First-principles data

Crystal, Symmetry, Functional, V/N [Å³ per atom], experiment
orthorhombic In2SiSe4, I222, r2SCAN+rVV10, 29, -
cubic Cs2TiF6, Fm-3m, DFT (r2SCAN), 20, "Cs2TiF6 (P-3m1): volume = 18.59 Å³/atom (295 K, diffraction)"